Simulation summary

Task: estimate the HSE06@PBE result for cubic perovskite CsCdBr3 (space group Pm-3m).
Answer: computed E_g 1.7 eV
Experiment gives CsCdBr3 (P63/mmc) an optical gap of 4.1 eV (experimental value quoted from earlier work).

Q: What does GGA-PBEsol give for MgZnW2O8 (space group P2)?
A: The computed E_g is 3.1 eV.

Q: What does HSE give for Bi3Te2Se (space group P3m1) (remark: doubtful: the step to a band edge, which was taken from another method's bands, may not hold here)?
A: The computed E_g is 0.4 eV.

Q: What does WC give for GaAlBAs3 (space group P3m1) (-0.8% biaxial strain in the (0001) plane)?
A: The computed E_g is 0.2 eV.

Task: estimate the HSE03 result for wurtzite MgTe (space group P63mc).
Answer: computed E_g 3.1 eV
When MgTe (P63mc) is measured, the band gap is 3.49 eV (β, wurtzite, direct).

Q: What does GW (G0W0@LDA) give for CaMgAsBr (space group Pmm2)?
A: The computed E_g is 1.7 eV.

Q: What does GGA-PBE give for TaSiC2 (space group P-4m2) (constrained to the VSiC2 lattice)?
A: The computed E_g is 0.0 eV.

Q: What does PBE0@PBE give for Al5BN6 (space group P3m1) (at a pressure of 7.5 GPa)?
A: The computed E_g is 6.6 eV.

Q: What does HSE give for wurtzite HgTe (at a pressure of 0.5 GPa)?
A: The computed E_g is 0.0 eV.
Experiment gives HgTe (phase not stated) at ambient pressure a band gap of 0.0 eV (zero-gap material).

Task: estimate the r²SCAN result for an isolated sheet of SnS (remark: doubtful: it relaxed to a cell whose proportions differ from the given one's by over 8%).
Answer: computed E_g 1.9 eV

Task: estimate the WC result for Sn2GeTe3 (space group P-3m1) (+2% isotropic strain within the (11-20) plane).
Answer: computed E_g 0.0 eV

Task: estimate the GGA-PBE result for WTi4C5 (space group R-3m) (+3% isotropic strain within the (10-10) plane).
Answer: computed E_g 0.0 eV

Task: estimate the GGA-PBEsol result for KLiGe2 (space group Imm2).
Answer: computed E_g 0.4 eV

Q: What does PBEsol0 give for Li3SbTe4 (space group P-43m)?
A: The computed E_g is 2.1 eV.

Q: What does HSEsol give for Ge3Si (space group P2/m)?
A: The computed E_g is 0.4 eV.

Task: estimate the PW91 result for Pb3Se2Te (space group P-3m1) (+0.75% isotropic strain within the (0001) plane).
Answer: computed E_g 0.5 eV

Task: estimate the rev-vdW-DF2 result for GeBi2Te4 (space group R-3m) (at a pressure of 2 GPa).
Answer: computed E_g 0.4 eV
Experiment gives GeBi2Te4 (R-3m) at ambient pressure a band gap of 0.2 eV.

Q: What does GGA-PBEsol give for GeSi5C2 (space group R3m)?
A: The computed E_g is 0.0 eV.

Task: estimate the GGA-PBEsol result for w-BN (space group P63mc) ((10-10)-plane biaxial strain: -3%, cell clamped out of plane).
Answer: computed E_g 4.8 eV
Experimentally, unstrained BN (hexagonal, P63/mmc) has a band gap of 6.0 eV (direct).

Q: What does GGA-PBE give for HgZnAsI (space group P3m1)?
A: The computed E_g is 0.0 eV.

Task: estimate the PBE+U result for KFeTe2 (space group C2/c).
Answer: computed E_g 0.5 eV

Task: estimate the DFT-LDA result for anhydrite (CaSO4).
Answer: computed E_g 6.0 eV

Q: What does DFT-LDA give for TiGe (space group F-43m) (constrained to the SnGe lattice)?
A: The computed E_g is 0.3 eV.

Q: What does LAK give for Ga (space group Cmce) (-0.5% isotropic strain within the (100) plane)?
A: The computed E_g is 0.0 eV.
When unstrained Ga (Cmce) is measured, the band gap is 0 eV (a metal, no gap).

Q: What does PBE0 give for Cs3Cl2Br (space group Immm)?
A: The computed E_g is 6.4 eV.

Q: What does DFT-LDA give for Sr2HfZrO6 (space group I4/m)?
A: The computed E_g is 3.9 eV.

Q: What does GGA-PBEsol give for WSiO4 (space group Pnna)?
A: The computed E_g is 0.0 eV.

Q: What does TPSS give for GaAlO3 (space group R3m) (+2% isotropic strain within the (0001) plane)?
A: The computed E_g is 2.4 eV.
Measurements on GaAlO3 (alloy, R-3c) find a band gap of 6.45 eV (film, XPS energy-loss onset).

Task: estimate the PBE+D3(BJ) result for MgZnO2 (space group Pmmn) (-2% isotropic strain within the (010) plane).
Answer: computed E_g 2.7 eV
As measured, MgZnO2 (alloy, P63mc) has a band gap of 4.5 eV (film).

Task: estimate the HSEsol result for Si4Ge3Sn (space group Pm) ((100)-plane biaxial strain: +1.5%, cell clamped out of plane) (remark: doubtful: the step to a band edge, which was taken from another method's bands, may not hold here).
Answer: computed E_g 0.0 eV

Q: What does rev-vdW-DF2 give for GeAs2CSe5 (space group P3m1) (remark: doubtful: the gap is so narrow that the bands may be crossed or inverted)?
A: The computed E_g is 0.1 eV.

Task: estimate the PBEsol0 result for cubic Li3Bi (space group Fm-3m) (uniaxially strained by -0.75% along [111]).
Answer: computed E_g 1.3 eV
As measured, unstrained Li3Bi (Fm-3m) has a band gap of 0.7 eV (thermal gap).